Simulation summary

In experiments on TaN (P-6m2), a = 2.934, c = 2.883 Å (powder XRD refinement). In experiments on TaN (phase not stated), the density is 14.4 g/cm³. DFT (PBEsol) gives θ-TaN [P-6m2] a cell parameter a of 2.926 angstrom, a lattice parameter c of 2.873 angstrom, a density of 15.19 g/cm3 and an average nearest-neighbor distance ⟨d<sub>NN</sub>⟩ of 2.218 angstrom.
MACE-MPA-0 (machine-learned potential) gives LaFe3Sn2 [P6/mmm] (+1.6% biaxial strain in the (0001) plane, other dimensions held) an E<sub>strained</sub> − E<sub>unstrained</sub> of 6.612 meV per atom and an avg. in-plane stress (+ = tension) of 3.275 GPa.
revTPSS predicts that CoAl3 [P4/mmm] has a DOS near E<sub>F</sub> (about ±0.2 eV) of 0.436 states/eV per atom and an average Fermi velocity of 5.880 10⁵ m/s.
DFT (PBEsol) predicts that NbN [Fm-3m] has a DOS near E<sub>F</sub> (about ±0.2 eV) of 0.475 states/eV per atom and an average Fermi velocity of 8.610 10⁵ m/s.